First-principles data

Task: estimate the PBEsol result for TiVGe2 in No. 47.
Answer: formation energy -0.35 eV/atom

Q: What does r2SCAN give for cobalt monoboride in No. 62 (remark: doubtful)?
A: The density of states within about 0.2 eV of the Fermi level is 0.195 states/eV per atom.

Q: What does PET-MAD-S 1.6+D3(BJ) (machine-learned potential) give for In3Ga2AlP6 in No. 8 (+2% uniaxial strain along [100])?
A: The volume is 22.9 Å³/atom.

Q: What does PBEsol give for BaSrZr2O6 in No. 123?
A: The electron effective mass is 0.49 m_e.

Task: estimate the GFN1-xTB (tight binding) result for CSi3 in No. 156.
Answer: volume 16.3 Å³/atom

Task: estimate the PBEsol result for iridium oxide in No. 136 (-0.75% biaxial strain in the (001) plane).
Answer: lattice constant a 4.450 Å, lattice constant c 3.180 Å, density 11.82 g/cm³, mean distance to the nearest neighbour 1.950 Å, shortest distance from Ir to its first shell of neighbours 1.950 Å and longest distance from Ir to its first shell of neighbours 1.991 Å
Measurements on unstrained IrO2 (rutile, P42/mnm) find a = 4.49, c = 3.14 Å. Measurements on unstrained IrO2 (tetragonal, P42/mnm) find a density of 11.7 g/cm³ (298 K).

Q: What does PBE+D3(BJ) give for Ga2SeS in No. 160 (remark: without LO-TO splitting)?
A: The highest zone-center phonon is 339 cm-1.
When GaSe0.5S0.5 (alloy, layered hexagonal, P63/mmc) is measured, the highest zone-centre phonon is 340 cm⁻¹ (Raman spectroscopy).

Task: estimate the PBE result for NiSe in P42/mmc.
Answer: lowest optical phonon at the zone centre (negative if imaginary) 145.4 cm⁻¹

Task: estimate the PBEsol result for AlGa3Bi4 in No. 215.
Answer: bulk modulus 42 GPa

Task: estimate the PBEsol result for Au3Ag4In5 in No. 8 (-2.25% biaxial strain in the (010) plane, other dimensions held).
Answer: density of states within about 0.4 eV of the Fermi level 0.270 states/eV per atom and mean in-plane stress, positive in tension -5.223 GPa

Q: What does PBE give for Li2MgIn in No. 225?
A: The density of states within about 0.2 eV of the Fermi level is 0.312 states/eV per atom and the mean Fermi velocity is 9.974 10⁵ m/s.

Task: estimate the HSE06@PBE result for Zr3HfO8 in No. 25 (+1% uniaxial strain along [001]).
Answer: calculated band gap 6.21 eV